Calculations on Ti2CuSn (P4/mmm) with r2SCAN meta-GGA yield a lattice constant a of 3.972 Å and a lattice constant c of 4.165 Å. Calculations on hexagonal Sb₂Te (P3̄m1) with r2SCAN+D3(BJ) yield a lattice constant a of 4.310 Å and a lattice constant c of 17.69 Å. Measurements on it find a = 4.272, c = 17.633 Å. With r2SCAN meta-GGA, we obtain for a substitutional chlorine impurity at the selenium site (ClSe) in tetragonal Zn₄SSeTe₂ (I4̄) (1 of 4 replaced) a lattice constant a of 5.839 Å, a lattice constant c of 11.71 Å, a mean distance from the doped site to its 4 nearest neighbours of 2.603 Å and a change in volume per atom of 1.433 %. Calculations on Sb substituting for Zn in La2ZnCrO6 (R-3) (1 in 4) with r2SCAN meta-GGA yield a lattice constant a of 5.608 Å, a lattice constant c of 13.42 Å, a mean distance from the doped site to its 6 nearest neighbours of 1.974 Å and a change in volume per atom of 2.451 %. Calculations on N substituting for O in Ba2LaIrO6 (R-3) (1 in 18) with r2SCAN meta-GGA yield a lattice constant a of 6.065 Å, a lattice constant c of 14.92 Å, a mean distance from the doped site to its nearest neighbour of 1.786 Å and a change in volume per atom of 0.466 %. Calculations on Ca2SnSe4 (Pbam) with HSE06 hybrid DFT yield a lattice constant a of 7.450 Å, a lattice constant b of 11.89 Å, a lattice constant c of 4.144 Å, a density of 4.655 g/cm³, a mean distance to the nearest neighbour of 2.757 Å and a shortest distance between two atoms of 2.616 Å. Calculations on monoclinic Au₂Ag₂Sn (C2/c) with DFT (PBEsol) (remark: doubtful: the k-mesh, or the interpolation on it, may be too coarse) yield a lattice constant a of 9.948 Å, a lattice constant c of 7.542 Å and a β of the conventional cell of 112.5 °. Calculations on a substitutional bismuth impurity at the antimony site (BiSb) in trigonal Ba₃NiSb₂O₉ (P3̄m1) (1 of 4 replaced) with r2SCAN meta-GGA yield a lattice constant a of 5.791 Å, a lattice constant c of 7.151 Å, a mean distance from the doped site to its 6 nearest neighbours of 2.215 Å and a change in volume per atom of 2.058 %.